In the lab, unstrained YCo5 (P6/mmm) shows a volume of 13.88 Å³/atom (diffraction). Within SevenNet-0 (machine-learned potential), YCo5 (space group P6/mmm) (-1% uniaxial strain along [11-20]) is found to have a volume of 13.8 Å³/atom.
Within DFT-r2SCAN, MnFe11Ag4Pd2Ni2 (space group I4mm) is found to have a volume of 13.6 Å³/atom.
CdHg3S2Te2 (space group R3m) (-1% [1-100] uniaxial strain) was studied in Stillinger-Weber (force field), where its volume equals 29.0 Å³/atom.
Ca2Pt (space group Fm-3m) was studied in DFT-r2SCAN, where its volume equals 27.9 Å³/atom.